Relaxed structures from a DFT study of W on C's site in C (Fd-3m)

They can include metastable forms, forms that only their symmetry keeps from distorting, and reference structures, such as a clean host or a free molecule. Many lattices were held, and may come from another functional.

A supercell with the defect (63 C and 1 W atoms, charge -1, net moment 1 μB), relaxed in r2SCAN:
64
Lattice="0 0 7.1222 0 -7.1222 0 7.1222 0 0" pbc="T T T"
W 0.445 -6.677 0.445
C 4.007 -6.677 0.445
C 2.273 -4.845 0.419
C 0.446 -3.116 0.445
C 4.007 -3.116 0.445
C 5.741 -1.387 0.419
C 5.741 -4.845 0.472
C 2.273 -1.387 0.472
C 3.119 -5.789 1.33
C 1.334 -3.999 1.334
C 4.868 -3.975 1.331
C 3.146 -2.257 1.331
C 6.679 -2.233 1.334
C 4.895 -0.443 1.33
C 6.496 -5.601 1.517
C 1.518 -0.631 1.517
C 3.999 -4.894 2.227
C 2.229 -3.125 2.229
C 5.784 -3.107 2.229
C 4.014 -1.338 2.227
C 2.265 -6.699 2.264
C 5.749 -6.656 2.264
C 0.419 -4.846 2.271
C 0.472 -1.386 2.271
C 1.33 -5.789 3.118
C 4.871 -5.794 3.141
C 3.114 -4.011 3.114
C 6.682 -3.975 3.145
C 1.331 -2.257 3.145
C 4.9 -2.222 3.114
C 3.142 -0.439 3.141
C 6.683 -0.443 3.118
C 0.446 -6.677 4.006
C 4.007 -6.677 4.006
C 2.228 -4.894 3.999
C 5.786 -4.894 4.014
C 0.446 -3.116 4.006
C 4.007 -3.116 4.006
C 2.228 -1.338 4.014
C 5.786 -1.338 3.999
C 3.142 -5.794 4.871
C 6.683 -5.789 4.895
C 1.331 -3.975 4.868
C 4.9 -4.011 4.899
C 6.682 -2.257 4.868
C 3.114 -2.222 4.899
C 1.33 -0.443 4.895
C 4.871 -0.439 4.871
C 2.265 -6.656 5.749
C 5.749 -6.699 5.748
C 0.472 -4.846 5.741
C 0.419 -1.386 5.741
C 4.014 -4.894 5.785
C 2.229 -3.107 5.784
C 5.784 -3.125 5.784
C 3.999 -1.338 5.785
C 1.518 -5.602 6.496
C 6.496 -0.631 6.496
C 4.895 -5.789 6.683
C 3.146 -3.975 6.682
C 6.679 -3.999 6.679
C 4.868 -2.257 6.682
C 1.334 -2.233 6.679
C 3.119 -0.443 6.683

A supercell with the defect (215 C and 1 W atoms, charge -1, net moment 1 μB), relaxed in r2SCAN:
216
Lattice="0 0 10.6834 0 -10.6834 0 10.6834 0 0" pbc="T T T"
C 4.009 -10.238 0.445
C 7.565 -10.238 0.445
C 5.787 -8.455 0.445
C 2.279 -8.399 0.418
C 0.445 -6.667 0.445
C 4.029 -6.654 0.441
C 7.544 -6.653 0.449
C 2.23 -4.897 0.445
C 5.787 -4.897 0.445
C 9.344 -4.896 0.445
C 0.446 -3.126 0.445
C 4.03 -3.14 0.449
C 7.545 -3.139 0.441
C 9.295 -1.396 0.418
C 5.787 -1.338 0.445
W 0.436 -10.238 0.455
C 9.293 -8.395 0.473
C 2.281 -1.397 0.472
C 3.124 -9.348 1.33
C 6.673 -9.345 1.338
C 4.901 -7.562 1.336
C 1.334 -7.55 1.334
C 8.414 -7.52 1.336
C 3.123 -5.782 1.336
C 6.666 -5.776 1.336
C 10.235 -5.78 1.339
C 1.339 -4.012 1.338
C 4.907 -4.017 1.336
C 8.451 -4.011 1.336
C 3.16 -2.273 1.336
C 6.673 -2.231 1.336
C 10.24 -2.243 1.334
C 4.9 -0.448 1.338
C 8.45 -0.444 1.33
C 10.048 -9.151 1.525
C 1.524 -0.637 1.519
C 5.787 -10.238 2.228
C 4.009 -8.457 2.224
C 7.55 -8.448 2.234
C 2.227 -6.672 2.226
C 5.784 -6.673 2.228
C 9.338 -6.656 2.236
C 0.445 -4.896 2.229
C 4.011 -4.899 2.228
C 7.563 -4.894 2.229
C 2.236 -3.137 2.235
C 5.789 -3.12 2.228
C 9.348 -3.121 2.226
C 4.024 -1.346 2.234
C 7.565 -1.337 2.225
C 2.272 -10.26 2.269
C 9.301 -10.214 2.272
C 0.418 -8.395 2.28
C 0.472 -1.396 2.277
C 1.33 -9.348 3.122
C 4.9 -9.347 3.12
C 3.115 -7.568 3.114
C 6.669 -7.562 3.121
C 1.336 -5.782 3.122
C 4.896 -5.788 3.118
C 8.452 -5.778 3.122
C 3.122 -4.015 3.122
C 6.677 -4.005 3.118
C 10.237 -4.011 3.122
C 4.904 -2.23 3.121
C 8.459 -2.225 3.115
C 6.674 -0.446 3.12
C 10.243 -0.443 3.123
C 8.418 -9.348 3.155
C 10.237 -7.52 3.159
C 1.336 -2.272 3.158
C 3.154 -0.444 3.154
C 0.445 -10.238 4.008
C 4.026 -10.242 4.025
C 7.548 -10.235 4.026
C 2.225 -8.457 4.008
C 5.784 -8.455 4.01
C 9.339 -8.448 4.024
C 0.441 -6.654 4.029
C 4.006 -6.678 4.006
C 7.564 -6.674 4.009
C 2.229 -4.899 4.011
C 5.787 -4.897 4.007
C 9.345 -4.894 4.011
C 0.449 -3.139 4.028
C 4.009 -3.119 4.009
C 7.568 -3.115 4.006
C 2.234 -1.345 4.023
C 5.789 -1.338 4.009
C 9.349 -1.337 4.008
C 3.12 -9.347 4.9
C 6.668 -9.348 4.906
C 10.236 -9.345 4.9
C 1.336 -7.562 4.901
C 4.896 -7.566 4.896
C 8.453 -7.562 4.904
C 3.118 -5.788 4.896
C 6.676 -5.786 4.898
C 10.238 -5.776 4.907
C 1.336 -4.016 4.907
C 4.898 -4.007 4.898
C 8.456 -4.005 4.896
C 3.121 -2.23 4.904
C 6.678 -2.227 4.896
C 10.238 -2.231 4.9
C 1.338 -0.447 4.9
C 4.905 -0.445 4.905
C 8.453 -0.446 4.9
C 2.228 -10.238 5.787
C 5.787 -10.238 5.787
C 9.346 -10.238 5.787
C 0.445 -8.455 5.787
C 4.01 -8.455 5.784
C 7.564 -8.455 5.789
C 2.229 -6.674 5.784
C 5.787 -6.676 5.787
C 9.346 -6.673 5.789
C 0.446 -4.897 5.787
C 4.008 -4.897 5.787
C 7.566 -4.897 5.787
C 2.229 -3.12 5.789
C 5.787 -3.117 5.787
C 9.346 -3.12 5.784
C 0.445 -1.338 5.786
C 4.01 -1.338 5.789
C 7.564 -1.338 5.784
C 1.338 -9.345 6.674
C 4.905 -9.348 6.669
C 8.454 -9.347 6.674
C 3.121 -7.563 6.67
C 6.678 -7.566 6.678
C 10.238 -7.562 6.673
C 1.335 -5.777 6.667
C 4.898 -5.786 6.676
C 8.456 -5.788 6.677
C 3.118 -4.005 6.677
C 6.676 -4.007 6.676
C 10.238 -4.017 6.667
C 1.336 -2.231 6.673
C 4.896 -2.227 6.678
C 8.453 -2.23 6.67
C 3.12 -0.446 6.674
C 6.668 -0.445 6.669
C 10.236 -0.448 6.674
C 4.025 -10.235 7.548
C 7.549 -10.242 7.548
C 0.449 -6.655 7.545
C 0.441 -3.139 7.544
C 0.446 -10.238 7.565
C 5.789 -8.455 7.564
C 9.349 -8.457 7.565
C 2.234 -8.448 7.551
C 4.009 -6.675 7.564
C 7.568 -6.678 7.568
C 2.229 -4.894 7.562
C 5.787 -4.897 7.566
C 9.345 -4.899 7.562
C 4.006 -3.116 7.567
C 7.565 -3.119 7.564
C 2.225 -1.337 7.565
C 5.785 -1.338 7.564
C 9.34 -1.345 7.55
C 3.153 -9.349 8.421
C 1.336 -7.521 8.416
C 10.238 -2.273 8.415
C 8.42 -0.444 8.42
C 6.674 -9.347 8.454
C 10.244 -9.349 8.45
C 4.904 -7.563 8.453
C 8.459 -7.568 8.459
C 3.122 -5.779 8.452
C 6.677 -5.788 8.456
C 10.237 -5.782 8.451
C 1.336 -4.011 8.451
C 4.896 -4.005 8.456
C 8.452 -4.015 8.452
C 3.115 -2.225 8.459
C 6.67 -2.23 8.453
C 1.33 -0.444 8.45
C 4.9 -0.446 8.453
C 9.304 -10.26 9.302
C 2.271 -10.216 9.303
C 5.787 -10.238 9.346
C 7.565 -8.457 9.348
C 0.472 -8.399 9.296
C 4.023 -8.448 9.34
C 2.236 -6.657 9.338
C 5.789 -6.674 9.345
C 9.348 -6.672 9.347
C 0.445 -4.897 9.344
C 4.011 -4.894 9.344
C 7.563 -4.899 9.344
C 2.227 -3.122 9.347
C 5.785 -3.12 9.345
C 9.338 -3.137 9.337
C 0.419 -1.396 9.294
C 4.009 -1.337 9.348
C 7.551 -1.345 9.339
C 1.517 -9.161 10.057
C 10.055 -0.637 10.05
C 4.9 -9.345 10.236
C 8.451 -9.348 10.244
C 6.673 -7.562 10.238
C 3.158 -7.521 10.238
C 10.239 -7.55 10.24
C 1.339 -5.781 10.235
C 4.907 -5.777 10.238
C 8.451 -5.782 10.237
C 3.123 -4.011 10.237
C 6.667 -4.016 10.238
C 10.235 -4.012 10.235
C 8.415 -2.272 10.238
C 1.334 -2.243 10.24
C 4.901 -2.231 10.238
C 3.124 -0.445 10.243
C 6.674 -0.447 10.236

A supercell with the defect (63 C and 1 W atoms, charge -1, net moment 1 μB), relaxed in HSE06 with r2SCAN's correction to the forces for the k-mesh:
64
Lattice="0 0 7.0868 0 -7.0868 0 7.0868 0 0" pbc="T T T"
W 0.444 -6.645 0.442
C 3.987 -6.645 0.442
C 2.261 -4.827 0.419
C 0.444 -3.101 0.442
C 3.987 -3.101 0.442
C 5.713 -1.375 0.419
C 5.713 -4.827 0.465
C 2.261 -1.375 0.465
C 3.103 -5.76 1.326
C 1.325 -3.982 1.326
C 4.842 -3.957 1.325
C 3.128 -2.243 1.325
C 6.646 -2.217 1.326
C 4.868 -0.439 1.326
C 6.457 -5.571 1.515
C 1.514 -0.628 1.515
C 3.98 -4.871 2.216
C 2.218 -3.109 2.216
C 5.757 -3.094 2.216
C 3.995 -1.332 2.216
C 2.261 -6.668 2.26
C 5.713 -6.621 2.26
C 0.421 -4.827 2.26
C 0.467 -1.375 2.26
C 1.325 -5.76 3.105
C 4.842 -5.762 3.13
C 3.097 -3.988 3.098
C 6.648 -3.957 3.13
C 1.323 -2.243 3.13
C 4.874 -2.211 3.098
C 3.128 -0.437 3.13
C 6.646 -0.439 3.105
C 0.444 -6.645 3.985
C 3.987 -6.645 3.985
C 2.218 -4.871 3.978
C 5.757 -4.871 3.993
C 0.444 -3.101 3.985
C 3.987 -3.101 3.985
C 2.218 -1.332 3.993
C 5.757 -1.332 3.978
C 3.128 -5.762 4.844
C 1.323 -3.957 4.844
C 6.648 -2.243 4.844
C 4.842 -0.437 4.844
C 6.646 -5.76 4.87
C 4.874 -3.988 4.876
C 3.097 -2.211 4.876
C 1.325 -0.439 4.87
C 5.713 -6.668 5.711
C 2.261 -6.621 5.711
C 0.467 -4.827 5.711
C 0.421 -1.375 5.711
C 3.995 -4.871 5.755
C 2.218 -3.094 5.755
C 5.757 -3.109 5.755
C 3.98 -1.332 5.755
C 1.514 -5.571 6.459
C 6.457 -0.628 6.459
C 4.868 -5.76 6.648
C 3.128 -3.957 6.649
C 6.646 -3.982 6.648
C 1.325 -2.217 6.648
C 4.842 -2.243 6.649
C 3.103 -0.439 6.648

A supercell with the defect (63 C and 1 W atoms, charge -1, net moment 1 μB), relaxed in PBEsol with r2SCAN's correction to the forces for the k-mesh:
64
Lattice="0 0 7.1099 0 -7.1099 0 7.1099 0 0" pbc="T T T"
C 3.998 -6.671 0.446
W 0.472 -6.589 0.413
C 2.275 -4.847 0.425
C 0.444 -3.117 0.445
C 3.998 -3.108 0.444
C 5.736 -1.378 0.426
C 5.725 -4.854 0.466
C 2.254 -1.371 0.465
C 3.114 -5.785 1.335
C 1.326 -4.003 1.329
C 4.855 -3.972 1.33
C 3.132 -2.243 1.33
C 6.666 -2.226 1.333
C 4.882 -0.446 1.334
C 6.472 -5.593 1.527
C 1.486 -0.617 1.511
C 3.992 -4.89 2.225
C 2.224 -3.12 2.223
C 5.775 -3.108 2.224
C 4.005 -1.337 2.225
C 2.265 -6.696 2.272
C 5.731 -6.653 2.268
C 0.424 -4.854 2.274
C 0.463 -1.378 2.263
C 1.33 -5.783 3.121
C 4.861 -5.783 3.138
C 3.107 -4.002 3.108
C 6.669 -3.972 3.143
C 1.328 -2.247 3.139
C 4.889 -2.221 3.11
C 3.14 -0.442 3.143
C 6.665 -0.446 3.117
C 0.443 -6.671 4.001
C 4.005 -6.668 3.994
C 2.227 -4.887 3.989
C 5.774 -4.89 4.007
C 0.445 -3.108 4
C 3.999 -3.114 3.999
C 2.225 -1.338 4.007
C 5.774 -1.338 3.993
C 3.15 -5.78 4.849
C 6.664 -5.785 4.885
C 1.327 -3.97 4.858
C 4.891 -4.002 4.892
C 3.106 -2.22 4.892
C 6.669 -2.244 4.866
C 1.33 -0.44 4.887
C 4.856 -0.442 4.859
C 5.727 -6.696 5.734
C 2.285 -6.642 5.714
C 0.464 -4.847 5.723
C 0.424 -1.372 5.744
C 4.01 -4.887 5.771
C 2.224 -3.105 5.775
C 5.775 -3.12 5.774
C 3.991 -1.338 5.774
C 1.558 -5.571 6.441
C 6.487 -0.62 6.511
C 4.879 -5.783 6.669
C 3.141 -3.97 6.671
C 6.67 -4.003 6.673
C 1.326 -2.224 6.672
C 4.859 -2.247 6.671
C 3.112 -0.44 6.668
